Ga₇As₃Sb₄ in Cm by PET-OMAD-S (machine-learned potential) => K_0 53 GPa
La₂VAlO₆ in P4/mmm by PBE => formation enthalpy -3.10 eV/atom
AgO₄I in I-42m, -0.5% biaxial strain in the (001) plane by HSE06 => calculated lowest direct bandgap 2.336 eV
InS, isolated sheet, +0.75% uniaxial strain in its plane, at right angles to a shortest lattice vector by TPSS => VBM depth below vacuum 6.44 eV
CdZn4SSe4 in R3m by revPBE+D3(BJ) (remark: doubtful: it includes the strain energy of another functional's geometry) => formation enthalpy -0.61 eV/atom
FeCo3 in P4/mmm, +2% biaxial strain in the (100) plane, other dimensions held by PBE => magnetic moment 1.92 μB/atom
CaGaGeH in P3m1, +2% biaxial strain in the (0001) plane by LDA (remark: without LO-TO splitting) => highest-frequency Γ mode without LO–TO splitting 1232 1/cm
cubic PbZrO3 in Pm-3m by r2SCANh => calculated lowest direct bandgap 3.512 eV
Ga4Al2P3Bi3 in P-4m2 by PBE+D3 => calculated energy band gap 0.00 eV
Pt₄SeS₇, isolated sheet, +1% biaxial strain in its plane by r²SCAN => average nearest-neighbor distance 2.405 Å, thickness excluding van der Waals radii 2.629 Å, shortest Se nearest-neighbour distance 2.500 Å, maximum first-shell bond length around selenium 2.500 Å
face-centered cubic Ni, no spin by PBE (remark: doubtful: it includes the strain energy of another functional's geometry) => total energy relative to the FM-initialised calculation 57.72 meV per Ni atom
CuO in P4₂/mmc, -4.5% biaxial strain in the (001) plane by LDA (VWN) => calculated energy band gap 0.00 eV
TaNb₅Mo₆Al₄ in C2, +1.2% biaxial strain in the (001) plane by r²SCAN => strain-induced change in total energy 5.548 meV/atom, average of the two in-plane principal stresses (tension taken as positive) 4.736 GPa
ZrSSe, isolated sheet, +2% biaxial strain in its plane by r²SCAN (remark: doubtful) => VBM depth below vacuum 6.33 eV
CrMoN₂ in P4/mmm by LDA (remark: doubtful: it includes the strain energy of another functional's geometry) => formation enthalpy -0.51 eV/atom
Mg in Im-3m by r²SCAN => mean atomic volume 22.5 Å^3/atom [experiment: Mg (P63/mmc): volume = 23.79 Å³/atom (diffraction)]
CaLaAl₈ in Cmmm by PBE+U => D(E) averaged from about 0.2 eV below to about 0.2 eV above E_F 0.475 states/eV per atom
Ni₃Al₅ in P4/mmm, +2% biaxial strain in the (001) plane, other dimensions held by PBEsol (remark: doubtful: the k-mesh, or the interpolation on it, may be too coarse) => D(E) averaged from about 0.2 eV below to about 0.2 eV above E_F 0.319 states/eV per atom
Rb₃Mn₂VO₈ in P-3m1 by PBE+U => formation enthalpy -1.83 eV/atom
HfZr₃Si₄ in Pmma by PBEsol => D(E) averaged from about 0.4 eV below to about 0.4 eV above E_F 0.498 states/eV per atom
MoGeSi in I4mm, +0.75% biaxial strain in the (001) plane by PBEsol (remark: doubtful) => D(E) averaged from about 0.2 eV below to about 0.2 eV above E_F 0.117 states/eV per atom
Ga4As3P in Cm, -2% biaxial strain in the (001) plane by PBEsol => lattice parameter along the a axis 14.41 Å, b-axis lattice constant 3.874 Å, c 6.869 Å, crystallographic density D_x 5.182 g/cm3, average nearest-neighbor distance 2.384 Å, shortest Ga nearest-neighbour distance 2.355 Å
GeSb₂STe₃ in Imm2 by SevenNet-0 (machine-learned potential) => frequency of the lowest Γ-point optical mode (negative values denote imaginary frequencies) -128.0 1/cm
In₂GaAlO₆ in P-6m2, -1.5% biaxial strain in the (0001) plane by PBEsol => calculated lowest direct bandgap 2.291 eV
WMoO6, sheet, +1.2% uniaxial strain along a shortest lattice vector by PBE => lattice parameter along the a axis 3.769 Å, b-axis lattice constant 3.841 Å, average nearest-neighbor distance 1.790 Å, thickness excluding van der Waals radii 6.392 Å, shortest Mo nearest-neighbour distance 1.679 Å, maximum first-shell bond length around molybdenum 2.097 Å
Ge₃Si in P6₃mc by PET-OMat-S (machine-learned potential) (remark: without LO-TO splitting) => highest-frequency Γ mode without LO–TO splitting 381 1/cm
In7GaTeSe7 in P3m1, +1.5% shear strain between [11-20] and [1-100] by PET-MAD-S 1.6+D3(BJ) (machine-learned potential) => strain-induced change in total energy 0.513 meV/atom, τ 0.361 GPa
PbSi₃C₂Ge₂ in Cmm2, -1% uniaxial strain along [001] by r²SCAN => mean atomic volume 16.8 Å^3/atom
cubic CsMnF3 in Pm-3m by PBEsol (remark: not the ground state) => largest atomic spin magnetic moment 4.469 Bohr magnetons [experiment: ordered moment = 4.77 μB (for Mn, 10 K, neutron powder diffraction)]
Ba₂TiTaO₆ in P4/mmm, at 12 GPa by PBE => D(E) averaged from about 0.2 eV below to about 0.2 eV above E_F 0.191 states/eV per atom
NaLaTi2O6 in P4/mmm by r2SCAN0 => calculated lowest direct bandgap 4.742 eV
Ge3N4 in P31c by PBEsol => lattice parameter along the a axis 8.230 Å, c 5.951 Å, crystallographic density D_x 5.212 g/cm3, average nearest-neighbor distance 1.836 Å, shortest N nearest-neighbour distance 1.829 Å, maximum first-shell bond length around nitrogen 1.852 Å [experiment: a = 8.202, c = 5.941 Å (α), density = 5.25 g/cm³ (α)]